DFT results

We ran HSE06@PBE on rhombohedral Ge3Si3N8 [No. 146] and found that its calculated band gap is 4.30 eV. When KNaLi2Se2 [P4mm] (-1% biaxial strain in the (001) plane) is calculated with SCAN, the calculated band gap is 2.74 eV. We ran GGA-PBEsol on monoclinic LiPSe2 [No. 9] (+2.4% biaxial strain in the (100) plane, other dimensions held) and found that its calculated band gap is 0.69 eV. We ran r²SCAN on tetragonal Ba2ZrSnO6 [No. 123] (+1% uniaxial strain along [100], other dimensions held) and found that its calculated band gap is 2.89 eV. In experiments on unstrained BaZr0.5Sn0.5O3 (alloy, Pm-3m), the band gap is 4.2 eV (UV-vis diffuse reflectance at room temperature). When monoclinic Cd6S3Se2Te [No. 8] (-1% uniaxial strain along [100]) is calculated with HSE06@PBE, the calculated band gap is 1.25 eV. We ran GGA-PBEsol on orthorhombic NbVO4 [No. 65] (+0.75% biaxial strain in the (001) plane) (remark: not the ground state) and found that its calculated band gap is 0.00 eV. We ran HSE06@PBE on rhombohedral B2NP [No. 160] (Pm order with 50% unlike pairs) and found that its calculated band gap is 1.16 eV. We ran GGA-PBE on GeSiO4 [P-3m1] (remark: doubtful) and found that its calculated band gap is 3.61 eV. We ran GLLB-SC on a nanosheet of Sn2Ge2SSe3 and found that its calculated band gap is 1.58 eV. We ran GLLB-SC on orthorhombic Pb3ZrTi2O9 [No. 25] (+2% biaxial strain in the (001) plane, other dimensions held) and found that its calculated band gap is 3.70 eV. When orthorhombic copper gallium oxide (CuGaO2) [No. 33] (-1% biaxial strain in the (100) plane) is calculated with PBE+D3, the calculated band gap is 0.24 eV. When CuGaO2 (Pna21) is measured, the optical gap is 1.47 eV (at an unstated temperature, by diffuse reflectance, on a powder). When a nanosheet of SnBi2Te4 is calculated with HSE, the calculated band gap is 1.11 eV. We ran HSE06@PBE on calcite LuBO3 [R-3c] (+2% biaxial strain in the (0001) plane) and found that its calculated band gap is 7.03 eV. When monoclinic Ga5AlN2P4 [No. 8] (-3% uniaxial strain along [010]) is calculated with PBE+D4 (remark: doubtful: the gap is so narrow that the bands may be crossed or inverted), the calculated band gap is 0.11 eV. When rhombohedral NaLiNb2O6 [No. 146] is calculated with PBEsol0, the calculated band gap is 5.27 eV. We ran LDA on orthorhombic ZrSiGe [No. 22] (on the lattice of TiSiGe) and found that its calculated band gap is 0.00 eV.